Simulation summary

| formula | symmetry | system | theory | remark | result | experiment |
|---|---|---|---|---|---|---|
| orthorhombic RaPdO$_2$ | No. 63 | neutral Va$_\text{Pd}$, 32-atom simulation cell | r²SCANh | doubtful: the moment doesn't fit the electron count, so bands are partly filled on this k-mesh | computed widest band gap in the vicinity of the Fermi level 1.126 eV; computed electronic gap between occupied and empty levels 0.000 eV; total spin moment m$_s$ of the cell 1 μ_B; largest atomic spin magnetic moment 0.287 μ_B | - |
| tetragonal Fr$_2$PtH$_4$ | No. 139 | - | GGA-PBEsol | - | computed widest band gap in the vicinity of the Fermi level 2.141 eV; computed electronic gap between occupied and empty levels 2.141 eV | - |
| monoclinic Li$_2$MoOF$_5$ | No. 8 | neutral Cu$_\text{i}$, 27-atom simulation cell | r²SCAN | - | computed widest band gap in the vicinity of the Fermi level 0.692 eV; computed electronic gap between occupied and empty levels 0.057 eV | - |
| monoclinic Mg$_2$CdZn$_3$S$_6$ | No. 8 | neutral Cd$_\text{i}$, 24-atom simulation cell | HSE | - | computed widest band gap in the vicinity of the Fermi level 1.597 eV; computed electronic gap between occupied and empty levels 1.316 eV | - |
| ScAgZrS4 | Imma | Cl substituting for S (next to 1 Ag, 2 Sc and 1 Zr), 1 in 16 | PBEsol+SOC | - | computed widest band gap in the vicinity of the Fermi level 0.510 eV; computed electronic gap between occupied and empty levels 0.000 eV | - |
| monoclinic CaMnGe$_2$O$_7$ | No. 5 | Pb$_\text{Ge}$, sublattice concentration 1/6 | HSE | - | computed widest band gap in the vicinity of the Fermi level 2.791 eV; computed electronic gap between occupied and empty levels 2.791 eV; total spin moment m$_s$ of the cell 9 μ_B; largest atomic spin magnetic moment 2.721 μ_B | - |
| magnesium metasilicate post-perovskite | No. 63 | - | HSE | - | computed widest band gap in the vicinity of the Fermi level 7.101 eV; computed electronic gap between occupied and empty levels 7.101 eV | MgSiO3 (enstatite, Pbca): band gap = 8.8 eV (300 K, normal-incidence specular reflectance) |
| Ba4SbSe2Br | I4/mmm | neutral Br vacancy, 32-atom cell | r²SCAN | - | computed widest band gap in the vicinity of the Fermi level 0.633 eV; computed electronic gap between occupied and empty levels 0.633 eV | - |
| V2O5 | Cc | neutral H interstitial, 28-atom cell | WC | - | computed widest band gap in the vicinity of the Fermi level 1.359 eV; computed electronic gap between occupied and empty levels 0.000 eV | undoped V2O5 (Pmmn): band gap = 2.23 eV |
| chalcopyrite zinc tin diphosphide | No. 122 | - | HISS | - | computed widest band gap in the vicinity of the Fermi level 2.230 eV; computed electronic gap between occupied and empty levels 2.230 eV | band gap = 1.68 eV |
| NiPbF6 | R-3 | Bi substituting for Pb, 1 in 4 | DFT-LDA | - | computed widest band gap in the vicinity of the Fermi level 0.397 eV; computed electronic gap between occupied and empty levels 0.000 eV | - |
| orthorhombic Cs$_2$TiP$_2$ | No. 72 | - | HSE | - | computed widest band gap in the vicinity of the Fermi level 1.031 eV; computed electronic gap between occupied and empty levels 1.031 eV | - |